GeSi4C5 (I-4), -2% uniaxial strain along [110] by GFN1-xTB (tight binding) → volume 11.3 Å³/atom
HfSe2 (hafnium selenide), 2D form, +2.4% in-plane uniaxial strain perpendicular to the shortest lattice vector, other dimensions fixed by DFT (PBEsol) → lowest optical phonon at the zone centre (negative if imaginary) 96.07 cm⁻¹
PbGe3Se4 (Cm) by PET-OMat-S (machine-learned potential) → energy of formation -0.30 eV/atom
ordered Si0.5Ge0.5 (Pmma), (100)-plane biaxial strain: +2.4%, cell clamped out of plane by MACE-MPA-0 (machine-learned potential) → lowest optical phonon at the zone centre (negative if imaginary) 106.1 cm⁻¹
ordered Ba0.5Sr0.5ZrO3 (Fm-3m), [110]–[001] shear strain: +3.38% by PET-OMAD-S (machine-learned potential) → energy relative to the unstrained cell 3.870 meV/atom, shear stress 2.562 GPa
Cs3Bi (P63/mmc) by r2SCAN+D4 → computed band gap 0.00 eV; vs measured: Cs3Bi (phase not stated): band gap = 0.5 eV
BiSbS3, sheet by HSE06@PBE → computed band gap 1.40 eV
α-MgCl2 (R-3m), -1.2% biaxial strain in the (0001) plane by MACE-MPA-0+D3(BJ) (machine-learned potential) → lowest optical phonon at the zone centre (negative if imaginary) 157.2 cm⁻¹
CuCl2 (P4/mmm) by PBE+D3(BJ) → lattice constant a 4.494 Å, density 2.962 g/cm³, mean distance to the nearest neighbour 2.247 Å, shortest distance from Cu to another atom 2.247 Å; vs measured: CuCl2 (C2/m): density = 3.39 g/cm³ (293 to 298 K)
In7P5As2 (C2), ordered, space group C2, 43% unlike pairs by HSEsol → computed band gap 0.95 eV
Na2FeS2O8 (C2/c) by PBE+U → energy of formation -2.05 eV/atom
hcp Ta by DFT (PBE) → volume 18.7 Å³/atom; vs measured: Ta (P-421m): volume = 18.41 Å³/atom (diffraction)